According to DFT-PBEsol, a Ba atom occupying a Sr lattice site in SrGa₂Te₄ (#66) (1 in 4) has a substitution energy of -0.27 eV. According to PBE0@PBE, calcite-type indium orthoborate (#167) has a theoretical band gap of 5.39 eV. In the lab, it shows a band gap of 5.4 eV (powder). According to hybrid DFT (HSE06), Sc₃O(112̄0) (#182) (13.9 Å film) (remark: doubtful: it includes the strain energy of another functional's geometry) has a surface energy of 1.47 J/m². According to DFT (r2SCAN), a neutral Ta vacancy (11-fold site) in Ta5AlSi2 (I4/mcm) (32-atom cell) has a mean outward shift of the defect site's first shell of neighbours of -0.036 Å and a largest shift of a host atom of 0.219 Å. At the DFT (r2SCAN) level, an As atom occupying a Te lattice site (site 2 of 2) in Pt₃Se₄Te₂ (#146) (1 in 8) shows a density of states within about 0.4 eV of the Fermi level of 0.250 states/eV per atom. According to hybrid DFT (HSE06), La₃Pd₂Sn₄(010) (#12) (9.4 Å film) has a work function of 3.64 eV. According to hybrid DFT (HSE06), a neutral H interstitial defect in IrRh₄Al₅ (#123) (40-atom cell) has a density of states within about 0.4 eV of the Fermi level of 0.238 states/eV per atom. According to DFT (r2SCAN), a Bi atom occupying a Cu lattice site (4-fold site) in dolerophanite (Cu₂SO₅) (12.5% Bi) has a lattice constant a of 9.819 Å, a lattice constant b of 6.424 Å, a lattice constant c of 7.586 Å, a mean distance from the doped site to its 4 nearest neighbours of 2.351 Å and a change in volume per atom of 7.206 %. At the DFT-PBEsol level, Mg substituting for Pb in PbSe2 (I4/mcm) (1 in 8) (remark: doubtful) shows a substitution energy of -0.97 eV. According to hybrid DFT (HSE06), calcium molybdate(110) (#141) (7.8 Å film) has an ionization potential of 8.70 eV. At the hybrid DFT (HSE06) level, Si substituting for Ge (4-fold site) in ZrCuGe2 (P4/nmm) (1 in 16) shows a density of states within about 0.4 eV of the Fermi level of 0.315 states/eV per atom. At the hybrid DFT (HSE06) level, Nb₂VAu(110) (#123) (6.8 Å film) (remark: doubtful: it includes the strain energy of another functional's geometry) shows a surface energy of 2.00 J/m². According to AM05, the (110) surface of CaZnP (C2/m) (14.9 Å film) (remark: doubtful: it includes the strain energy of another functional's geometry) has a surface energy of 1.24 J/m². According to PET-OMat-S (machine-learned potential), a Ni atom occupying a Zn lattice site in Ag₅ZnSb (#123) (1 in 4) has a substitution energy of 0.90 eV. At the DFT (LDA) level, a Pb atom occupying an Ir lattice site in Ca₅Ir₃O₁₂ (#189) (1 in 6) (remark: doubtful: it includes the strain energy of another functional's geometry) shows a substitution energy of 0.67 eV. According to r2SCAN+D3(BJ), a neutral native As interstitial in In₂Ga₄As₅Sb (#5) (24-atom cell, from the pure elements) (remark: doubtful: it includes the strain energy of another functional's geometry) has a formation energy of 2.70 eV. At the SG4 level, the (010) surface of FrPbSb (C2/m) (9.2 Å film) (remark: doubtful: it includes the strain energy of another functional's geometry) shows a surface energy of 0.29 J/m². According to PET-OMAD-S (machine-learned potential), a neutral Cu vacancy in ZrCuSn (P63mc) (36-atom cell, from the pure elements) has a formation energy of 0.60 eV. At the DFT-PBEsol level, LiAgSO₄ (#82) (remark: doubtful) shows a hole mass (harmonic mean over directions) of 8.237 m_e. At the PBEsol+SOC level, a (0001) thin film of MoRu₂ (about 13 Å thick) shows a density of states within about 0.2 eV of the Fermi level of 0.995 states/eV per atom. According to DFT-PBEsol, Ca₂CuGe₂(010) (#12) (8.6 Å film) has a theoretical band gap of 0.00 eV. At the DFT (r2SCAN) level, Ti₂SnN(112̄0) (#160) (9.2 Å film) shows a mean distance to the nearest neighbour of 2.224 Å, a distance between the film's outermost nuclei of 8.273 Å and a shortest distance between two atoms of 1.925 Å. According to r2SCAN+D3(BJ)-ATM, Hg substituting for Zn in MgCdZn2S4 (I-42m) (1 in 8) has a substitution energy of 1.55 eV. According to DFT (r2SCAN), a neutral vacant Si site (site 1 of 6) in Si₆C₅Ge (#6) (24-atom cell) (remark: doubtful: the average over energy may be far from the value at the Fermi level itself, and can even change the other way) has a density of states within about 0.4 eV of the Fermi level of 0.051 states/eV per atom.